formula & symmetry & case & method & remark & result & lab value \\
\hline
zinc-blende GaP & F-43m & - & r2SCAN+rVV10 & - & compressional wave velocity v$_p$ 6.34 km/s; transverse sound velocity v$_t$ 3.73 km/s; Debye temperature 449 K & longitudinal speed of sound 6.33 km/s, transverse speed of sound 3.75 km/s, Debye temperature 445 K (zincblende) \\
rock-salt PbTe & - & - & r2SCAN+D3 & - & bulk modulus B 44 GPa & bulk modulus 41.3 GPa (cubic, from single-crystal elastic constants) \\
rhombohedral Sb$_2$Te$_3$ & R$\bar{3}$m, No. 166 & - & optB88-vdW & - & V/N 34.0 Å³/atom & volume 31.24 Å³/atom (diffraction) \\
FeB-type MnB & Pnma & - & DFT-HSE06 & - & V/N 9.3 Å³/atom & volume 8.58 Å³/atom (diffraction) \\
olivine LiNiPO$_4$ & - & - & r2SCAN+D3 & the highest of several in any direction; with HSE06's ε∞ & wavenumber of the LO mode at the zone centre 1185 1/cm & - \\
Na2In2GeS6 & Cc & on the r2SCAN+rVV10 structure & QSGW with the vertex & - & theoretical bandgap energy 4.31 eV & band gap 3.17 eV (powder, 298 K, UV-vis diffuse reflectance) \\
orthorhombic BaBr$_2$ & - & - & HSEsol & - & theoretical minimum direct energy gap 5.28 eV & - \\
scheelite-type CaMoO4 & I41/a & - & DFT-HSE06 & - & V/N 13.1 Å³/atom & volume 12.98 Å³/atom (diffraction) \\
VOCl & Pmmn, No. 59 & - & r2SCAN+D4 & - & V/N 16.5 Å³/atom & volume 16.44 Å³/atom (diffraction) \\
cubic GaAs & - & - & HSE06+D3 & - & Debye temperature 356 K & Debye temperature 360 K (effective value at 300 K) \\
Ba2ZrS4 & I4/mmm & - & BEEF-vdW & - & E$_f$ -2.00 eV per atom & - \\
Heusler Ni$_2$TiIn & - & - & r2SCANh & - & V/N 13.8 Å³/atom & - \\
Fe3Al & Fm-3m & - & rev-vdW-DF2 & - & V/N 11.6 Å³/atom & - \\
CuAs$_2$O$_4$ & P4$_2$/mbc, No. 135 & - & revPBE+D3 & - & E$_f$ -0.84 eV per atom & - \\
EuO & Fm$\bar{3}$m, No. 225 & - & DFT-HSE06 & - & V/N 16.8 Å³/atom & volume 17.01 Å³/atom (diffraction) \\
rock-salt LaS & Fm-3m & - & PBEsol, Reuss's bound at 300 K, on the crystal relaxed again in that & - & bulk modulus B 86 GPa & bulk modulus 83 GPa (fcc) \\
B20 PtAl & - & - & RPBE & - & V/N 15.1 Å³/atom & - \\
Rb$_3$Nb$_2$AsSe$_{11}$ & Cc, No. 9 & r2SCAN+rVV10 optimized structure & DD-r2SCANH with spin-orbit coupling & - & theoretical minimum direct energy gap 2.29 eV & - \\
NaInSe$_2$ & R$\bar{3}$m, No. 166 & - & vdW-DF2 & - & E$_f$ -0.81 eV per atom & - \\
2H-MoSe2 & P63/mmc & on the r2SCAN+rVV10 structure & QSGW with the vertex & - & theoretical bandgap energy 1.33 eV & band gap 1.1 eV (indirect) \\
Y2C electride & R-3m & - & BEEF-vdW, with its ensemble's spread & - & E$_f$ -0.31 eV per atom & - \\
rock-salt YS & - & - & DFT-r2SCAN & - & V/N 21.1 Å³/atom & volume 20.65 Å³/atom (diffraction) \\
olivine-type BeAl$_2$O$_4$ & - & - & r2SCAN0 & - & electronic contribution to the dielectric constant 2.87 & - \\
hexagonal YAlO3 & P63/mmc & - & rVV10 & - & V/N 12.1 Å³/atom & volume 12.34 Å³/atom (diffraction) \\
Ga$_2$Sn$_2$S$_5$ & Pna2$_1$, No. 33 & - & vdW-DF-cx & - & V/N 22.9 Å³/atom & volume 23.33 Å³/atom (diffraction) \\
In$_2$BP$_3$O$_{12}$ & P6$_3$/m, No. 176 & - & B3LYP & - & lattice parameter along the a axis 8.329 Å; c lattice constant 7.873 Å & a = 8.17, c = 7.737 Å (293 K, diffraction) \\
Mn3O4 & I41/amd & - & revPBE & - & highest zone-center phonon frequency with LO-TO splitting 613 1/cm & - \\
antifluorite K2Se & Fm-3m & - & vdW-DF3-opt2 & - & V/N 36.9 Å³/atom & volume 37.69 Å³/atom (diffraction) \\
CsCl-type CsAu & Pm$\bar{3}$m, No. 221 & geometry optimized with r2SCAN & QSGW & - & theoretical minimum direct energy gap 3.63 eV & - \\
α-KHF2 & I4/mcm & - & r2SCANh & - & highest zone-center phonon frequency with LO-TO splitting 1694 1/cm & - \\
α-FeP4 & P21/c & on the r2SCAN structure & r2SCANh & - & theoretical bandgap energy 1.98 eV & band gap 0.32 eV (monoclinic, 300 K, thermal gap, twice the resistivity activation energy, resistivity vs temperature) \\
zinc-blende AlAs & F-43m & on the r2SCAN structure & B3LYP & - & theoretical minimum direct energy gap 3.21 eV & smallest direct gap 3.02 eV (300 K) \\